Calculated properties

When CdZn2O3 in Cm is calculated with HSE06@PBE, the calculated direct gap E<sub>g</sub>,dir is 1.774 eV.

We ran PET-OMat-S (machine-learned potential) on InGaAsSb in R3m (+2% uniaxial strain along [0001]) and found that its average volume per atom is 30.5 Å3/atom.

We ran r²SCAN on B20 CoGe in P213 (at 20 GPa) and found that its average volume per atom is 11.0 Å3/atom.

We ran PBEsol on gamma-TaNO (ε_[001] = -0.8%, uniaxial) and found that its average volume per atom is 13.4 Å3/atom. Measurements on unstrained TaNO (C2/m) find a volume of 13.51 Å³/atom (diffraction).

When 14H-SiC in P3m1 (+1.5% biaxial strain in the (10-10) plane) is calculated with Vashishta (force field), the average volume per atom is 10.5 Å3/atom. In the lab, unstrained SiC (P3m1) shows a volume of 10.35 Å³/atom (diffraction).

We ran GFN1-xTB (tight binding) on Mo<sub>3</sub>SnS<sub>5</sub>Se<sub>3</sub> in P3m1, trigonal (remark: doubtful: it relaxed to a cell whose proportions differ from the given one's by over 8%) and found that its conduction-band effective mass is 0.80 mₑ.

When cubic potassium hexabromorhenate in Fm-3m, cubic ((111) plane strained biaxially by -2%) is calculated with HSE06@PBE (remark: not the ground state), the calculated E<sub>g</sub> is 2.50 eV.

When AgTlSe2 in I-4m2 is calculated with LDA, the average volume per atom is 23.1 Å3/atom. Experiment gives AgTlSe2 (P-31m) a volume of 28.01 Å³/atom (diffraction).

When ordered In<sub>0.5</sub>Al<sub>0.5</sub>Sb in R3m, rhombohedral is calculated with RPBE+D3, the ΔE<sub>f</sub> is -0.13 eV atom⁻¹.

We ran GFN1-xTB (tight binding) on CoNi3GeSi3 in Pm (remark: doubtful: it relaxed to a cell whose proportions differ from the given one's by over 8%) and found that its average volume per atom is 13.2 Å3/atom.

When silica in P6<sub>4</sub>22, hexagonal (-2.4% biaxial strain in (0001), no Poisson relaxation) is calculated with PET-OMAD-S (machine-learned potential), the strain energy is 13.52 meV/atom and the avg. in-plane stress (+ = tension) is -6.688 GPa.

We ran PBE on GeHf<sub>2</sub>O<sub>6</sub> in C222, orthorhombic ((100) plane strained biaxially by +1.5%) (remark: doubtful) and found that its lowest zone-centre optic mode frequency (negative when imaginary) is 36.39 cm-1.